Computed values

* SrCaOsH6 [F-43m]: r²SCAN+SOC effective mass of electrons 0.75 mₑ
* Mg2SiSe6S [R3], sheet, 1 layer: PBE+D3(BJ) formation energy -0.46 eV per atom
* WMoSe2Te2 [P-6m2]: PBE0@PBE computed largest gap near EF 1.900 eV, computed electronic gap between occupied and empty levels 1.900 eV
* InGaPAs [P3m1], Cd_In center (next to 3 As and 1 P), substitution level 1/8: r2SCAN meta-GGA (remark: doubtful: it includes the strain energy of another functional's geometry) ΔE_sub 0.81 eV
* (11-20)-oriented MgZnO2 surface [P3m1], film 9.8 angstroms in thickness: DFT-LDA valence band maximum below the vacuum level 6.10 eV
* α-Sn [Fd-3m], Cu_i⁰ center, 32 atoms per supercell: r2SCAN meta-GGA displacement d_max of the most displaced host atom 0.039 Å
* (100)-oriented SrBiO2Cl surface [Cmcm], film 8.5 angstroms in thickness: r2SCAN meta-GGA E_surf 1.02 J/m^2
* WMoS4, sheet: GGA-PBEsol computed largest gap near EF 1.805 eV, computed electronic gap between occupied and empty levels 1.805 eV
* Sb7AsS12 [Pm]: DFT-LDA (remark: doubtful) reciprocal of the direction-averaged inverse hole effective mass 0.719 mₑ
* hexagonal Gd2O3: SevenNet-0 (machine-learned potential) cell volume per atom 14.5 Å³/atom; vs observed: Gd2O3 (Ia-3): volume 15.80 Å³/atom (293 K, diffraction)
* GaAlNAs [Pmm2]: r2SCAN meta-GGA density of states within about 0.4 eV of the Fermi energy 0.121 states/eV per atom
* Al6As3PSb2 [C2]: PET-OMat-S (machine-learned potential) cell volume per atom 25.1 Å³/atom
* α-MoCl3, Mo_i⁰ center, 32 atoms per supercell: rVV10 net spin magnetisation per cell 0.000 Bohr magnetons, largest local spin magnetic moment μ_spin 1.242 Bohr magnetons
* (110)-oriented zincblende AlN surface, film 7.8 angstroms in thickness: RPBE electron affinity χ 3.02 eV; vs observed: AlN (P63mc): electron affinity 1.9 eV
* (10-10)-oriented Ru surface, film 18.8 angstroms in thickness: RPBE (remark: doubtful: it includes the strain energy of another functional's geometry) E_surf 2.91 J/m^2
* RbKZn2F6 [Fm-3m]: GGA-PBE effective mass of electrons 0.43 mₑ
* Sn3S5Se [Cm], nanosheet, 2-layer: HSE06@PBE computed smallest direct gap 1.783 eV
* InAlPSb [P3m1]: PET-MAD-S 1.6 (machine-learned potential) lowest optical phonon frequency at Γ (imaginary shown as negative) 54.97 1/cm
* γ-GaSe, nanosheet, 4-layer: HSE06@PBE computed smallest direct gap 1.787 eV; vs observed: GaSe (R3m): band gap 2.3 eV (film, doped, 3 layers, 77 K, Scanning tunnelling spectroscopy)
* Bi3SbS2Te4, nanosheet: LAK computed energy band gap 1.25 eV
* (11-20)-oriented GaAl2P3 surface [P3m1], film 7.7 angstroms in thickness: revPBE valence band maximum below the vacuum level 5.49 eV
* PdCoO2 delafossite: GGA-PBE a-axis lattice constant 2.862 Å, cell length c 17.90 Å, crystal density 7.746 g/cm3, mean nearest-neighbour distance 1.939 Å, minimum interatomic distance 1.911 Å; vs observed: a = 2.83, c = 17.743 Å (delafossite)
* (010)-oriented Ga3P2As surface [Imm2], film 17.8 angstroms in thickness: HSE06@PBE valence band maximum below the vacuum level 5.51 eV
* PtNiSi [F-43m]: PET-OMat-S (machine-learned potential) bulk modulus B0 183 GPa
* Zn2PBr [R3m], nanosheet, 3-layer: HSE06 hybrid DFT (remark: doubtful: the run may have ended in a false, metastable or unconverged electronic or spin state) valence band maximum below the vacuum level 4.53 eV
* ZrTe2 [P-3m1], sheet, 1 layer: DFT-LDA cleavage energy 0.36 J/m^2
* Mg6S3Te2Se [P31m], (10-10) surface, 19.2 Å film: PBEsol+D3(BJ) electron affinity χ 3.65 eV
* (0001)-oriented ilmenite ZnSnO3 surface, film 14.0 angstroms in thickness: GGA-PBEsol electron affinity χ 5.06 eV
* In2TeSe [P3m1]: r²SCAN+D3(BJ) computed smallest direct gap 0.571 eV
* (001)-oriented Ta3N5 surface [Cmcm], film 20.7 angstroms in thickness: r2SCAN meta-GGA electron affinity χ 3.40 eV
* MgAs2O6 [C2/m]: GGA-PBEsol reciprocal of the direction-averaged inverse hole effective mass 3.033 mₑ, G_Hill 36.59 GPa, aggregate Young's modulus Y (VRH) 89.15 GPa, largest normal-mode wavenumber at the simulation cell's Brillouin-zone center 937.4 1/cm, ν (Hill average) 0.218, polycrystalline P-wave velocity 5.033 km s⁻¹
* Sc2CO [R-3m], V_Sc⁰ center, pure-element reservoirs, 28-atom supercell: SCAN (remark: doubtful: it includes the strain energy of another functional's geometry) formation enthalpy 7.29 eV